Benchmark for Rb2SnO2 (P212121)

Volume: experiment: 24.10 Å³/atom (diffraction) | calculated: HSEsol 23.73 Å³/atom; r2SCAN+rVV10 23.59 Å³/atom; DFT-PBE 25.88 Å³/atom; r2SCAN+D3(BJ) 23.73 Å³/atom; PET-OMat-S+D3(BJ) (machine-learned potential) 24.03 Å³/atom; HSE06+D3 22.83 Å³/atom; PET-OMat-S (machine-learned potential) 25.54 Å³/atom; DFT-r2SCAN 24.44 Å³/atom